r2SCAN+rVV10 predicts that the manganese nickel germanide MnNi<sub>6</sub>Ge (space group #225) has a ΔE<sub>f</sub> of -0.2 eV atom⁻¹.
As measured, CaCO3 (R-3c) has a formation enthalpy of -1207.6 kJ/mol, or -2.5032 eV/atom (298 K). r2SCAN predicts that calcium carbonate (space group #154) has a ΔE<sub>f</sub> of -2.4 eV atom⁻¹.
DD-r2SCANH with spin-orbit coupling gives the sodium bismuth oxide Na<sub>2</sub>BiO<sub>3</sub> (space group #5) a DD-r2SCANH minimum direct gap minus fundamental gap of 0.27 eV.
HSE06 predicts that cesium peroxide (space group #71) has a calculated smallest direct band-gap energy E<sub>g</sub>,dir of 3.20 eV.
PBE predicts that the lanthanum nickel antimonide LaNiSb (space group #194) has a calculated band-gap energy of 0.0 eV.
Experiment gives KAgO (I4/mmm) a volume of 22.40 Å³/atom (diffraction). r2SCAN+rVV10 predicts that the potassium silver oxide KAgO (space group #139) has a mean atomic volume of 21 Å^3/atom.
r2SCAN predicts that TaMo<sub>3</sub>B<sub>2</sub>C<sub>2</sub> (space group #38) has a crystallographic density D<sub>x</sub> of 10.15 g cm⁻³, an E<sub>coh</sub> of 7.02 eV atom⁻¹ and an electronic density of states at the Fermi level N(E<sub>F</sub>) of 0.25 per eV per atom.
r2SCAN gives ordered CoAs<sub>1.5</sub>P<sub>1.5</sub> (space group #148) a magnetic moment per atom of 0.0 Bohr magnetons per atom.
r2SCAN+U gives NaMnSbO<sub>3</sub> (space group #2) a magnetic moment per atom of 0.0 Bohr magnetons per atom.
HSE06 predicts that IrSCl<sub>3</sub> (space group #5) has a calculated smallest direct band-gap energy E<sub>g</sub>,dir of 3.24 eV.
r2SCAN predicts that the lead lutetium oxide PbLu<sub>2</sub>O<sub>4</sub> (space group #63) has a ΔE<sub>f</sub> of -3.0 eV atom⁻¹.
r2SCAN gives the scandium chromium hydride ScCrH<sub>4</sub> (space group #123) a largest local moment of 2.51 μ_B, a saturation magnetisation μ_0M_s of 0.74 T, a modulus of the electron spin polarization P(E<sub>F</sub>) of 27 % and an energy gain of the FM state over the most stable alternative spin configuration of 93 meV per magnetic atom.
r2SCAN predicts that Gd<sub>2</sub>IrPt<sub>3</sub> intermetallic (space group #166) has a G of 78 GPa and a Young modulus of 204 GPa.
HSE06 predicts that double perovskite Sr<sub>2</sub>FeIrO<sub>6</sub> (space group #12) has a mean atomic volume of 12 Å^3/atom.
r2SCAN predicts that K2AgCuF6 (space group C2/m) has a calculated band-gap energy of 0.4 eV.
r2SCAN gives 4H-BaCrO3 (space group P63/mmc) a crystallographic density D<sub>x</sub> of 6.16 g cm⁻³, a ΔE vs. competing phases of 41 meV/atom, an E<sub>coh</sub> of 5.45 eV atom⁻¹ and an electronic density of states at the Fermi level N(E<sub>F</sub>) of 0.64 per eV per atom.